{"formula": "HfSe₂", "sg": "Pca2₁, No. 29", "xc": "r2SCAN", "energy of formation [eV per atom]": -1.36}
{"formula": "Sn₃Ge₂S₅Se₅", "sg": "Cm, No. 8", "case": "atomically thin sheet, 1L", "xc": "SevenNet-l3i5+D3(BJ) (machine-learned potential)", "energy of formation [eV per atom]": -0.28}
{"formula": "Hf₂ZrTiO₂", "sg": "C2/m, No. 12", "xc": "AM05", "remark": "doubtful: it includes the strain energy of another functional's geometry", "energy of formation [eV per atom]": -1.73}
{"formula": "Zr₆MnZn₅", "sg": "Immm, No. 71", "xc": "SevenNet-0 (machine-learned potential)", "energy of formation [eV per atom]": -0.22}
{"formula": "InGaAl₂B₂Sb₆", "sg": "P1, No. 1", "xc": "r2SCAN", "energy of formation [eV per atom]": 0.10}
{"formula": "Bi2S2Se", "sg": "R-3m", "case": "sheet, 1 layer", "xc": "rVV10", "energy of formation [eV per atom]": -0.37}
{"formula": "PdAu₂Cu₂Zn₂", "sg": "C2/m, No. 12", "xc": "PET-OMAD-S (machine-learned potential)", "energy of formation [eV per atom]": -0.21}
{"formula": "Mg₈Pt₂Bi₃", "sg": "Cmmm, No. 65", "xc": "r2SCAN", "remark": "doubtful: it includes the strain energy of another functional's geometry", "energy of formation [eV per atom]": -0.40}
{"formula": "Zr₃Au₂Al", "sg": "Fd3̄m, No. 227", "xc": "WC", "remark": "doubtful: it includes the strain energy of another functional's geometry", "energy of formation [eV per atom]": -0.52}
{"formula": "ordered Zr₀.₆Ti₀.₄N", "sg": "Immm, No. 71", "xc": "PBEsol", "energy of formation [eV per atom]": -1.88}
{"formula": "OsSbTe", "sg": "P2₁/c, No. 14", "xc": "HSE06", "remark": "doubtful: it includes the strain energy of another functional's geometry", "energy of formation [eV per atom]": -0.26}
{"formula": "Ba₂MgGa₂As₄", "sg": "C2/m, No. 12", "xc": "WC", "remark": "doubtful: it includes the strain energy of another functional's geometry", "energy of formation [eV per atom]": -0.79}
{"formula": "YInSnBr6", "sg": "P312", "xc": "PBEsol", "energy of formation [eV per atom]": -1.37}
{"formula": "MgHfO₃", "sg": "R3̄, No. 148", "xc": "PBEsol", "energy of formation [eV per atom]": -3.19}
{"formula": "SrScAs", "sg": "P4/nmm, No. 129", "xc": "LDA", "remark": "doubtful: it includes the strain energy of another functional's geometry", "energy of formation [eV per atom]": -0.94}
{"formula": "Li4V4Os4Sn3Pb", "sg": "P-43m", "xc": "LDA", "remark": "doubtful: it includes the strain energy of another functional's geometry", "energy of formation [eV per atom]": -0.10}
{"formula": "Sn₄HfZr₃S₁₂", "sg": "Pm, No. 6", "xc": "PET-OMAD-S (machine-learned potential)", "energy of formation [eV per atom]": -1.16}
{"formula": "ordered PbS₀.₆Se₀.₄", "sg": "I4/mmm, No. 139", "xc": "MACE-MPA-0 (machine-learned potential)", "energy of formation [eV per atom]": -0.55}
{"formula": "HfPt₂Cu", "sg": "Pmmn, No. 59", "xc": "LDA", "remark": "doubtful: it includes the strain energy of another functional's geometry", "energy of formation [eV per atom]": -0.89}
{"formula": "BaSeP₂O₈", "sg": "C2/m, No. 12", "xc": "r2SCAN+D3(BJ)", "remark": "doubtful: it includes the strain energy of another functional's geometry", "energy of formation [eV per atom]": -2.09}
{"formula": "YIr₄Ga₆", "sg": "I4̄2m, No. 121", "xc": "PBEsol", "energy of formation [eV per atom]": -0.50}
{"formula": "BaO₆Br₂", "sg": "C2/c, No. 15", "experiment": "formation enthalpy -752.7 kJ/mol, or -0.8668 eV/atom (compiled standard thermochemical table)", "xc": "HSE06", "energy of formation [eV per atom]": -0.66}
{"formula": "Ag₃SeF₂", "sg": "Immm, No. 71", "xc": "r2SCAN", "energy of formation [eV per atom]": -0.85}
{"formula": "RaIrPtSe₄O₂", "sg": "C2, No. 5", "xc": "r2SCAN", "energy of formation [eV per atom]": -0.78}
{"formula": "InAlSeS", "sg": "Pnma", "xc": "LDA", "remark": "doubtful: it includes the strain energy of another functional's geometry", "energy of formation [eV per atom]": -0.78}
{"formula": "Co2Pd4Ni5", "sg": "C2/m", "xc": "HSE06", "remark": "doubtful: the cells may be in different spin or electronic states, so their differences needn't come from the stated change", "energy of formation [eV per atom]": -0.23}
{"formula": "Y₈Si₃Ge₅O₂₈", "sg": "P1, No. 1", "xc": "PBEsol", "energy of formation [eV per atom]": -2.91}
{"formula": "Mo2NbVSe8", "sg": "Pmm2", "xc": "PBEsol", "remark": "doubtful: it includes the strain energy of another functional's geometry", "energy of formation [eV per atom]": -0.70}
{"formula": "Al₇InB₂N₄As₆", "sg": "Pm, No. 6", "xc": "SevenNet-0 (machine-learned potential)", "remark": "doubtful: it relaxed to a cell whose proportions differ from the given one's by over 8%", "energy of formation [eV per atom]": -0.38}
{"formula": "Ga₂Te₅", "sg": "C2/m, No. 12", "case": "atomically thin sheet, 1L", "xc": "r2SCAN+D3(BJ)", "energy of formation [eV per atom]": -0.19}
{"formula": "PbSnO₃", "sg": "R3c, No. 161", "xc": "r2SCAN", "energy of formation [eV per atom]": -1.61}
{"formula": "Cd₃SSeTe", "sg": "P6₃mc, No. 186", "xc": "r2SCAN", "energy of formation [eV per atom]": -0.68}